According to HSE, Sr7Ti6Nb2O24 [R32] has a mean atomic volume of 12.3 Å³/atom.
At the r²SCAN level, Sc15RbO4 [P-3m1] shows a mean atomic volume of 19.9 Å³/atom.
At the r²SCAN level, CdSiN2 [I-42d] shows a mean atomic volume of 11.8 Å³/atom.
At the HSEsol level, SnRhCl5 [P2_1/c] shows a mean atomic volume of 31.6 Å³/atom.
At the r²SCAN level, KCuSi4O9 [C2/m] shows a mean atomic volume of 15.7 Å³/atom.
According to r2SCANh, Ti8CoLu15O40 [P1] (spin polarisation off) has a mean atomic volume of 13.6 Å³/atom.
According to r²SCAN, Al3GeSe2 [P3m1] has a mean atomic volume of 24.9 Å³/atom.
At the r²SCAN level, Pd2GaSn3 [Pcca] shows a mean atomic volume of 20.4 Å³/atom.
According to r²SCAN, In4Ni7Ge3 [P6/m] has a mean atomic volume of 15.8 Å³/atom.
According to r²SCAN, AuNa3O2 [Ibam] has a mean atomic volume of 14.5 Å³/atom. Experiment gives AuNa3O2 (P42/mnm) a volume of 17.97 Å³/atom (diffraction).
According to HSE, Ir2Al2BaO7 [P6_3/m] has a mean atomic volume of 12.9 Å³/atom.
According to r²SCAN, AlB2-type chromium diboride [P6/mmm] has a mean atomic volume of 7.8 Å³/atom. When it is measured, the volume is 7.82 Å³/atom (diffraction).
At the r²SCAN level, Au4Cu6Pt2Y [Immm] shows a mean atomic volume of 15.1 Å³/atom.
At the r²SCAN level, AlYCaSiO6 [Pc] shows a mean atomic volume of 9.7 Å³/atom.
At the r2SCAN+rVV10 level, TeSe4 [Cc] shows a mean atomic volume of 32.3 Å³/atom.
According to r²SCAN, GaBi25O40 [P23] (spin polarisation off) has a mean atomic volume of 16.3 Å³/atom.
According to r²SCAN, Mo2W3Nb [Imma] has a mean atomic volume of 16.1 Å³/atom.
According to r²SCAN, CdAgTi2 [P4mm] has a mean atomic volume of 17.9 Å³/atom.
According to r²SCAN, V2Rb4O7 [C2/m] has a mean atomic volume of 19.2 Å³/atom.
According to r²SCAN, LiBTeO5 [P-1] has a mean atomic volume of 9.7 Å³/atom.
At the r²SCAN level, Fe5Sb2Te2 [P4_2/m] shows a mean atomic volume of 19.5 Å³/atom.
According to r2SCAN+rVV10, InSbO2F4 [P2/c] has a mean atomic volume of 12.8 Å³/atom.
At the r2SCAN+rVV10 level, Ba2ScSbO3 [P4/nmm] shows a mean atomic volume of 20.6 Å³/atom.
At the r²SCAN level, TiAgGe2 [P-1] shows a mean atomic volume of 16.4 Å³/atom.